Calculations on Bi2 Sn1 Zn1 in I-42d, no. 122 with PET-OMAD-S (machine-learned potential) yield a mean atomic volume of 34.0 A^3/atom.

Calculations on Ba2CuO3 in Immm with PBEsol yield a mean atomic volume of 16.6 A^3/atom.

Calculations on B1 Ce1 P1 Ru2 in Cmcm, no. 63 with HSE06 yield a density of states N(E) averaged over approximately E_F ± 0.2 eV of 0.420 states/eV per atom.

Calculations on NaPbLaBr6 in P3 with vdW-DF2 (remark: doubtful: it includes the strain energy of another functional's geometry) yield a formation enthalpy of -1.85 eV atom⁻¹.

Calculations on Cd1 Cu2 Sn1 Te4 in I-4, no. 82 with PBEsol (remark: doubtful: it relaxed to a cell whose proportions differ from the given one's by over 8%) yield a mean atomic volume of 29.4 A^3/atom.

With PBEsol, we obtain for Co2 Ir1 Nb1 in Fm-3m, no. 225 (at the lattice parameters of NbCo2Al) a density of states N(E) averaged over approximately E_F ± 0.2 eV of 1.951 states/eV per atom, a Fermi velocity averaged over the Fermi surface of 1.790 10⁵ m/s, a spin polarisation near the Fermi level of -66.93 % and a maximum local spin moment of 1.016 μ_B.

Calculations on In1 Mg1 O6 Sc1 Si1 in R3, no. 146 (at the lattice parameters of MgAlInSiO6) with r2SCAN (remark: doubtful) yield a hole effective mass m_h* harmonically averaged over directions of 2.874 m0.

With r2SCAN, we obtain for Ag1 Al6 Co1 in R-3, no. 148 a mean atomic volume of 18.4 A^3/atom.

With PET-OMAD-S (machine-learned potential), we obtain for Al1 Cu4 Li1 in C2/m, no. 12 a formation enthalpy of -0.12 eV atom⁻¹.

Calculations on tetragonal U3Si with PBEsol+SOC yield a density of states N(E) averaged over approximately E_F ± 0.2 eV of 2.148 states/eV per atom.

Calculations on Sr2CaTi3O9 in Pm with MACE-MPA-0 (machine-learned potential) yield a mean atomic volume of 12.1 A^3/atom.

With HSE06@PBE, we obtain for Ga1 In5 P6 in P3m1, no. 156 (+2% biaxial strain parallel to (0001), zero out-of-plane strain) a calculated minimum direct energy gap of 0.962 eV.

With r2SCAN, we obtain for Ga5 Os1 U1 in P4/mmm, no. 123 a density of states N(E) averaged over approximately E_F ± 0.4 eV of 0.588 states/eV per atom and a maximum local spin moment of 2.332 μ_B.

Calculations on Sr4Sn3Si in Pmm2 with r2SCAN yield a density of states N(E) averaged over approximately E_F ± 0.2 eV of 0.354 states/eV per atom.

Calculations on Ag1 Hf1 Rh1 Sn1 in F-43m, no. 216 with r2SCAN yield a formation enthalpy of -0.40 eV atom⁻¹.

Calculations on ordered InTe0.5Se0.25S0.25 in R3m, no. 160 (+1.5% biaxial strain parallel to (0001)) with HSE06+D3 yield an a-axis lattice constant of 4.204 Å, a unit-cell parameter c of 51.22 Å, a density of 5.245 g/cm³, an average nearest-neighbor distance ⟨d_NN⟩ of 2.723 Å, a shortest In–neighbor distance in the first coordination shell of 2.603 Å and a maximum first-shell bond length around indium of 2.814 Å.

Calculations on B1 Ni6 Sc2 in Fm-3m, no. 225 (+1.6% [110] uniaxial strain) with HSE06 yield a calculated bandgap energy of 0.00 eV.

With HSE06, we obtain for C4H10Cl2N10Zn in C2/c, no. 15 (external pressure of 16 GPa) (remark: doubtful) an electron effective mass m* of 2.61 m0.

With PET-MAD-S 1.6 (machine-learned potential), we obtain for Zr3TiV2Ge4 in Amm2 a polycrystalline shear modulus in the Voigt-Reuss-Hill approximation of 80.93 GPa, a VRH Young's modulus of 200.9 GPa, a ν_H of 0.241, a polycrystalline P-wave velocity of 5.862 km s⁻¹, a transverse sound velocity v_t of the polycrystalline aggregate of 3.423 km s⁻¹ and an elastic Debye temperature θ_D of 438.2 K.

Calculations on C8H6S2 in P21/c, no. 14 (-1.5% [001] uniaxial strain) with HSE06+D3 yield a mean atomic volume of 11.9 A^3/atom. Measurements on unstrained C8H6S2 (P21/c) find a volume of 11.00 Å³/atom (100 K, diffraction).

Calculations on Si7C in Pm (+3% biaxial strain in the (100) plane) with rSCAN yield a calculated bandgap energy of 0.00 eV.

With PBEsol+U, we obtain for Cr1 Ga2 O8 Te1 in Cmmm, no. 65 a magnetic moment per atom of 0.17 μB per atom.

Calculations on ordered Ba3Mo0.5W0.5O6 in R-3, no. 148 (+1% biaxial strain parallel to (10-10)) with HSE06 yield a unit-cell parameter c of 12.16 Å, a density of 5.819 g/cm³, an average nearest-neighbor distance ⟨d_NN⟩ of 2.147 Å, a shortest Ba–neighbor distance in the first coordination shell of 2.632 Å, a maximum first-shell bond length around barium of 2.795 Å and a strain along the (10-10) plane normal of -1.003 %.

With MACE-MPA-0 (machine-learned potential), we obtain for Co1 Ni2 Sn4 in R-3m, no. 166 a mean atomic volume of 18.8 A^3/atom.

With PBEsol, we obtain for ZnAc2O4 in I4/mmm a B_0 of 147 GPa.

With r2SCAN, we obtain for Bi1 Ge1 Se2 Y4 in Imma, no. 74 (-2% biaxial strain parallel to (001)) a mean atomic volume of 25.6 A^3/atom.

With rev-vdW-DF2, we obtain for Ge1 Mn1 Se4 in P2/m, no. 10 (moments aligned ferromagnetically) a density of states N(E) averaged over approximately E_F ± 0.4 eV of 0.457 states/eV per atom, a spin polarisation near the Fermi level of -10.23 % and a maximum local spin moment of 2.688 μ_B.

Calculations on In1 P1 in Pm-3m, no. 221 with MS0 yield a mean atomic volume of 19.9 A^3/atom. Experimentally, In1 P1 (F-43m) has a volume of 25.27 Å³/atom (diffraction).

With HSE06+D3(BJ), we obtain for C16H10ZnN4S4 in C2 (-1% biaxial strain in the (010) plane) a calculated minimum direct energy gap of 3.684 eV and a hole effective mass m_h* harmonically averaged over directions of 3.618 m0.

Calculations on Cu3 Ti4 W1 in P4/mmm, no. 123 with r2SCAN yield a magnetic moment per atom of 0.30 μB per atom.

With r2SCAN, we obtain for BaSrTl2I6 in R3 an a-axis lattice constant of 8.750 Å, a unit-cell parameter c of 22.75 Å, a density of 4.608 g/cm³, an average nearest-neighbor distance ⟨d_NN⟩ of 3.356 Å, a shortest Tl–neighbor distance in the first coordination shell of 3.503 Å and a maximum first-shell bond length around thallium of 3.557 Å.

With MACE-MPA-0 (machine-learned potential), we obtain for In1 Pt2 U1 in I4/mmm, no. 139 (+3% biaxial strain parallel to (001)) an E_strained − E_unstrained of 17.86 meV atom⁻¹ and a mean in-plane stress σ_∥ (positive = tensile) of 4.509 GPa.